First-principles data

BaEu4Y [P4/mmm]; r2SCAN meta-GGA (remark: doubtful: it relaxed to a cell whose proportions differ from the given one's by over 8%); density of states within about 0.2 eV of the Fermi energy: 1.273 states/eV per atom; spin polarization ratio near the Fermi energy: 28.76 %; max. atomic spin moment m$_s$: 7.414 Bohr magnetons
Li$_2$CaSi [F$\bar{4}$3m, #216]; DFT (PBEsol); B$_0$: 37 GPa
C2HgN2S2 [C2/m]; optPBE-vdW (remark: without LO-TO splitting); highest optical phonon frequency at Γ: 2102 1/cm; vs expt.: highest zone-centre phonon 2112 cm⁻¹ (Raman spectroscopy)
Ta$_2$Mn$_2$IrRh$_3$ [Fmmm, #69]; HSE06 hybrid DFT (remark: doubtful: it relaxed to a cell whose proportions differ from the given one's by over 8%); net spin moment: 0.99 μB per atom